GeI2 (germanium diiodide) (No. 166) / r²SCAN+rVV10 / calculated largest E_g near the Fermi energy 2.188 eV / calculated energy of the lowest unoccupied state relative to the highest occupied state 2.188 eV; vs measured: GeI2 (P-3m1): band gap = 2.59 eV (optical measurement)